Calculated properties

Compound & Space group & Case & Method & Theoretical smallest direct gap [eV] & measured \\
\hline
CdI2-type magnesium iodide & P-3m1, No. 164 & - & PBE+D3(BJ) & 3.774 & - \\
stishovite (silica) & P42/mnm, No. 136 & (100) surface, 4.2 Å thin film & WC & 4.745 & bulk SiO2 (P42/mnm): optical gap 8.75 eV (single crystal, 290 K, optical absorption threshold) \\
GeO & P4/nmm & sheet, 5 layers & HSE06@PBE & 2.028 & - \\
InP (indium phosphide) & - & (110) surface, 4.2 Å thin film & GGA-PBEsol & 1.828 & bulk InP (F-43m): band gap 1.35 eV (300 K) \\
Pb2CdAs2 & Cmc21 & (100) surface, 6.7 Å film & GGA-PBEsol & 0.267 & - \\
Si3N4 (silicon nitride) & - & film with its surfaces parallel to the (0001) planes, thickness ≈ 7 Å, Sb substituted for the outermost N & HSE06@PBE & 2.358 & - \\
Ge2SiP3 & Cm, No. 8 & ultrathin sheet, 1 ML & r²SCAN+rVV10 & 2.069 & - \\
akimotoite (magnesium metasilicate) & - & (0001) surface, 18.3 Å thin film & GGA-PBE & 4.236 & bulk MgSiO3 (enstatite, Pbca): band gap 8.8 eV (300 K, normal-incidence specular reflectance) \\
CdZnTe2(11-20) surface & P3m1, No. 156 & 6.8 Å thin film & HSE06@PBE & 2.579 & - \\
Al3PN2 & Cmc21, No. 36 & - & GGA-PBE & 2.610 & - \\
La2Si3N4O3 & P-421m & (100) surface, 11.7 Å film & HSE03 & 2.768 & - \\
SrZrO3 & Pnma & (100) surface, 11.8 Å film & HSE06 hybrid DFT & 5.145 & - \\
GeSiO4 & Cmmm & (010) surface, 6.1 Å film & GGA-PBEsol & 2.499 & - \\
Al5PAs4 & R3m & (11-20) surface, 6.0 Å film & HSE06 hybrid DFT & 0.983 & - \\
Al2AsSb(11-20) surface & R3m, No. 160 & 8.5 Å thin film & HSE06 hybrid DFT & 1.959 & - \\
AlAs & - & (110) film, about 14 Å thick & GGA-PBEsol & 1.318 & - \\
W3S4Se2 & Cm, No. 8 & ultrathin sheet, 1 ML & HSE06@PBE & 2.417 & - \\
scheelite thorium germanate(001) surface & - & 5.7 Å thin film & HSE06 hybrid DFT & 5.370 & - \\
LaBiO2I2 & P4mm, No. 99 & - & r²SCAN+rVV10 & 2.292 & - \\
GeSi2N4 & P21/m & - & PBE+D3(BJ) & 3.847 & - \\
1T-hafnium disulfide & P-3m1, No. 164 & ultrathin sheet, N = 5 layers & vdW-DF-cx & 1.782 & - \\
Mg2ZnO3(010) surface & C2/m, No. 12 & 9.1 Å thin film & HSE06@PBE & 3.127 & - \\
RbLiS & P4/nmm, No. 129 & - & HSE06@PBE & 4.062 & - \\
wurtzite cadmium oxide & - & - & r²SCAN+D4 & 0.151 & CdO (Fm-3m): smallest direct gap 2.26 eV (polycrystal, optical, degenerate n-type, annealed at 900 C, Burstein shifted, photocurrent spectroscopy) \\